Calculated properties

| formula | space group | case | functional | remark | result | measured |
|---|---|---|---|---|---|---|
| rock-salt NaF | Fm-3m | - | DFT-PBE | - | formation energy -2.7 eV/atom | formation enthalpy -136 kcal/mol, or -2.949 eV/atom (from solid metal and gaseous halogen) |
| WTe2 | Pmn21 | - | RPBE | it relaxed far from the starting structure | atomic volume 36 Å³/atom | - |
| α-Al2O3 | R-3c, rhombohedral | on the r2SCAN structure | mTASK | - | calculated band gap 9.0 eV | band gap 8.8 eV (α, 300 K) |
| cubic TlI | - | - | LAK | - | a-axis length 4.361 angstrom | a = 4.2 Å (CsCl type, 298 K) |
| ZrSiS | P4/nmm, tetragonal | - | r2SCAN+D4 | - | atomic volume 17 Å³/atom | volume 16.86 Å³/atom (diffraction) |
| CaGeO3 perovskite | Pnma | - | r2SCAN+D3 | - | formation energy -2.5 eV/atom | CaGeO3 (triclinic, P-1): formation enthalpy -1285.3 kJ/mol (298 K) |
| jeppeite (K2Ti6O13) | C2/m, monoclinic | - | vdW-DF3-opt2 | - | atomic volume 13 Å³/atom | volume 12.73 Å³/atom (diffraction) |
| rocksalt CoO | - | - | MS2 | in its own antiferromagnetic order | net magnetization 0.0 μB/atom | - |